First-principles data

hybrid DFT (HSE06) predicts that orthorhombic CuInS2 in Pnma has a computed band-gap energy of 1.39 eV. As measured, CuInS2 (chalcopyrite, I-42d) has a band gap of 1.6 eV (single crystal, optical absorption).
HSE06+D3 gives a freestanding sheet of orthorhombic ScSCl in Pmmn (3-layer-thick film) a computed band-gap energy of 3.17 eV.
HSE06+D3 gives monoclinic As4Se3SBr4 in Cm a computed band-gap energy of 1.76 eV.
PBEsol+DMFT predicts that orthorhombic Ni2Pt2Al3Si5 in Fmm2 has a computed band-gap energy of 0.00 eV.
HSE12s predicts that the (100) surface of ZrSi2 in Cmcm (5.5 Å film) has a computed band-gap energy of 0.00 eV. In experiments on bulk ZrSi2 (Cmcm), the band gap is 0 eV (metallic, no gap).
rev-vdW-DF2 gives the (110) face of monoclinic Mg3ZnAl in C2/m (t_film = 8.3 Å) a computed band-gap energy of 0.00 eV.
DFT (LDA) predicts that the (010) face of orthorhombic MoPd5 in Cmmm (t_film = 5.8 Å) has a computed band-gap energy of 0.00 eV.
hybrid DFT (HSE06) predicts that the (100) face of tetragonal AgF2 in I4/mcm (t_film = 8.3 Å) has a computed band-gap energy of 0.91 eV. Measurements on bulk AgF2 (alpha-AgF2, Pbca) find a band gap of 2.2 eV (ceramic, spectroscopic ellipsometry).
HSE12s predicts that the (100) surface of MnAg3S4 in I-42m (8.4 Å film) has a computed band-gap energy of 0.00 eV.
HSE06+D3(BJ) predicts that a freestanding sheet of trigonal SbSe2 in P-3m1 (3-layer-thick film) has a computed band-gap energy of 0.00 eV.
TASK gives the (110) face of cubic LiCaCoH6 in F-43m (t_film = 7.1 Å) a computed band-gap energy of 2.61 eV.
WC gives rhombohedral Sn2La3BiPb2O12 in R3 a computed band-gap energy of 2.05 eV.
hybrid DFT (HSE06) predicts that the (001) face of tetragonal Ba2VO4 in I4/mmm (t_film = 19.9 Å) has a computed band-gap energy of 1.88 eV.
hybrid DFT (HSE06) predicts that the (110) face of tetragonal Ag2SiAs2 in I-42d (t_film = 7.2 Å) has a computed band-gap energy of 1.46 eV.
DFT (PBEsol) predicts that orthorhombic K2BC3N3 in Fdd2 has a computed band-gap energy of 2.42 eV.
DFT (PBEsol) gives the (010) face of orthorhombic LaScC in Pmmn (t_film = 13.7 Å) a computed band-gap energy of 0.00 eV.
hybrid DFT (HSE06) predicts that the (110) face of cubic PtCuAl in F-43m (t_film = 10.2 Å) has a computed band-gap energy of 0.00 eV.
HISS predicts that the (11-20) face of hexagonal YMnC2 in P63/mmc (t_film = 6.7 Å) has a computed band-gap energy of 0.00 eV.
DFT (LDA) predicts that monoclinic CdGa4P4Se in Cm has a computed band-gap energy of 1.01 eV.
hybrid DFT (HSE06) gives tetragonal PrTeCl in P4/nmm a computed band-gap energy of 0.95 eV.
HISS predicts that Cs2UI6 in P-3m1 (remark: doubtful) has a computed band-gap energy of 3.27 eV.
PBEsol+D3(BJ) gives monoclinic MgHg2Te3 in Cc a computed band-gap energy of 0.38 eV.
DFT (PBEsol) predicts that the (11-20) face of hexagonal K4MgCdSn2 in P-6m2 (t_film = 7.8 Å) has a computed band-gap energy of 0.00 eV.
DFT (r2SCAN) gives monoclinic ordered Si0.25Ge0.75C in Cm a computed band-gap energy of 2.27 eV.